Calculated properties

crystal; symmetry; method; result; expt.
SnCu5; C2/m, no. 12; DFT (r2SCAN); resistivity × MFP, worst axis 8.96 ×10⁻¹⁶ Ω m²; -
CeAgCl6; C2/m; r²SCAN+rVV10; "energy above the convex hull 85 meV per atom; E_coh 3.49 eV/atom; density ρ 3.37 g/cc"; -
V3GaO9; C2/c, no. 15; GW (G0W0@r²SCAN); "theoretical smallest direct band-gap energy Eg,dir 4.59 eV; Z(VBM) 0.72; renormalisation factor Z at the conduction-band minimum 0.73; theoretical SOC-corrected band gap 4.55 eV; theoretical minimum direct band gap with spin-orbit coupling 4.58 eV"; -
IrRu3V2; P2/m, no. 10; DFT (r2SCAN); ΔHf -0.25 eV/atom; -
ThAg2Br8; C2/m, no. 12; r²SCAN + spin-orbit coupling; "SOC-induced valence-band spin splitting 0.00 meV; linear spin-splitting coefficient for holes 0.00 eV Å; conduction-electron spin splitting 0.00 meV; k-linear conduction-band spin-splitting coefficient 0.00 eV Å"; -
SnTe; P6_3/mmc, no. 194; r²SCAN+rVV10; "stiffness coefficient c11 54.9 GPa; stiffness coefficient c12 27.1 GPa; stiffness coefficient c13 38.1 GPa; stiffness coefficient c33 87.6 GPa; stiffness coefficient c44 38.2 GPa"; -
Rh4Zr3Sc; Pmmm, no. 47; DFT (r2SCAN); ΔHf -0.87 eV/atom; -
Zr2MgScN; P4/mmm, no. 123; DFT (r2SCAN); N(EF) 0.44 per eV per atom; -
Sn3ZnPt4Sr2; P-4m2, no. 115; DFT (r2SCAN); "ε1 at 633 nm -4.7; Im(ε) at 633 nm 11"; -
Fe2As; P4/nmm, no. 129; DFT (r2SCAN); "d ln M/d ln V 0.60; bulk modulus (K) 107 GPa"; bulk modulus 168.6 GPa (high-pressure synchrotron X-ray diffraction)
Au4MgSc2La; R-3m, no. 166; DFT (r2SCAN); "bare Drude plasma energy 3.22 eV; minimum Drude plasma frequency over polarization directions 3.08 eV; energy of the lowest-lying plasmon 10.42 eV; localised surface plasmon Q factor (−ε1/ε2) for 633 nm light 1.1; solar absorptance αs (opaque) 35 %; luminous transmittance T_lum for a 10 nm thin film 43 %"; -
AgK2SbS4; Pnn2, no. 34; r²SCAN+rVV10; "electron effective mass me* along the b direction 0.52 m_0; me*[001] 0.54 m_0; effective mass of electrons along the crystallographic a axis 0.54 m_0"; -